Simulation summary

HSE run on monoclinic As4BGa2In [Pm] finished: calculated smallest direct gap = 0.442 eV
GGA-PBEsol run on CdSiCS [P3m1], -0.5% uniaxial strain along [0001] finished: calculated smallest direct gap = 0.938 eV
HSE06@PBE run on monoclinic O5Ta2 [C2/m], C2/m starting geometry finished: calculated smallest direct gap = 3.905 eV; vs measured: O5Ta2 (Amm2): band gap = 4.0 eV (powder, diffuse reflectance)
HSE06@PBE run on zircon-type AsO4Y [I41/amd] finished: calculated smallest direct gap = 6.013 eV
HSEsol run on monoclinic C2SiTi [Cm] finished: calculated smallest direct gap = 1.667 eV
PBE+D3 run on rhombohedral HgMgS2 [R3m], uniaxial strain ∥ [11-20]: -2.4% finished: calculated smallest direct gap = 0.868 eV
SCAN run on cubic F2Sr, +1.5% biaxial (001) strain at constant perpendicular cell length finished: calculated smallest direct gap = 7.219 eV
PBE0@PBE run on α-N4Si3 [P31c], under +3.6% shear between [0001] and [1-100] finished: calculated smallest direct gap = 6.783 eV; vs measured: unstrained N4Si3 (P31c): optical gap = 5.6 eV (powder, diffuse reflectance edge)
GGA-PBE run on tetragonal KMgSb [P4/nmm], -2% biaxial strain parallel to (001) finished: calculated smallest direct gap = 1.254 eV
HSE06@PBE run on monoclinic AlNa3P2 [C2/c], -1.5% biaxial strain parallel to (001) finished: calculated smallest direct gap = 2.478 eV
r²SCANh run on cubic BiCoTi [F-43m], fixed ZrCoBi cell finished: calculated smallest direct gap = 2.050 eV, largest local magnetic moment (spin contribution) = 0.000 Bohr magnetons
GGA-PBEsol run on SnSi2 [I-4m2] finished: calculated smallest direct gap = 0.273 eV
HSE run on Rb2Te [Fm-3m], on the lattice of K2Te finished: calculated smallest direct gap = 3.572 eV
PW91 run on wurtzite OZn, +2% axial strain along [1-100] at fixed cross-section finished: calculated smallest direct gap = 0.890 eV; vs measured: unstrained OZn (P63mc): band gap = 3.2 eV (bulk)
PBE+SOC run on SSe3W2, atomically thin sheet finished: calculated smallest direct gap = 1.278 eV
PBE0@PBE run on orthorhombic O4SiSn [Cmmm] finished: calculated smallest direct gap = 4.449 eV
HSE06@PBE run on orthorhombic GaIn2P3 [Imm2], uniaxial strain ∥ [001]: -1.6% finished: calculated smallest direct gap = 1.585 eV
DFT-LDA run on orthorhombic B7GaN8 [Imm2], at 1 GPa finished: calculated smallest direct gap = 1.790 eV
DFT-LDA run on As2Se3, sheet, +0.8% uniaxial strain along a shortest lattice vector finished: calculated smallest direct gap = 1.623 eV
HSE run on rhombohedral AlH6La [R-3m] finished: calculated smallest direct gap = 4.134 eV
GW (G0W0@LDA) run on wurtzite BeTe, -1.2% biaxial strain parallel to (0001) finished: calculated smallest direct gap = 3.877 eV; vs measured: unstrained BeTe (zinc blende, F-43m): smallest direct gap = 4.1 eV (300 K, optical reflection)
LDA+SOC run on rock-salt PbTe [Fm-3m] finished: calculated smallest direct gap = 0.204 eV; vs measured: smallest direct gap = 0.32 eV (rocksalt, 300 K, direct)
r²SCANh run on orthorhombic BiO6Sr2Ta [Pmm2] finished: calculated smallest direct gap = 3.195 eV
GGA-PBE run on SeTeTi, atomically thin sheet (remark: doubtful: the gap is so narrow that the bands may be crossed or inverted) finished: calculated smallest direct gap = 0.444 eV
GLLB-SC run on rhombohedral Br3I3Rb2S [R3m], under +3% shear between [0001] and [1-100] finished: calculated smallest direct gap = 1.679 eV
HSE06@PBE run on Ba2GeS4Sn, atomically thin sheet finished: calculated smallest direct gap = 0.811 eV
GW (G0W0@PBE) run on Ga3PAs2 [P3m1] finished: calculated smallest direct gap = 1.320 eV
HSE06@PBE run on monoclinic Cd8SSe7 [Pm], under +6.75% shear between [100] and [001] finished: calculated smallest direct gap = 1.395 eV
PBE+D3(BJ) run on orthorhombic tridymite (O2Si) [C2221], uniaxial strain ∥ [100]: -0.75% finished: calculated smallest direct gap = 5.665 eV; vs measured: unstrained O2Si (P42/mnm): optical gap = 8.75 eV (single crystal, 290 K, optical absorption threshold)
HSE06@PBE run on ilmenite LiNbO3 finished: calculated smallest direct gap = 5.867 eV; vs measured: LiNbO3 (R3c): smallest direct gap = 4.3 eV (single crystal, 298 K, direct transition)
HSEsol run on Cd3ZnS3Se [R3m] finished: calculated smallest direct gap = 2.065 eV
r²SCAN run on orthorhombic GeSi [Pmma], -1% biaxial strain parallel to (001) finished: calculated smallest direct gap = 0.842 eV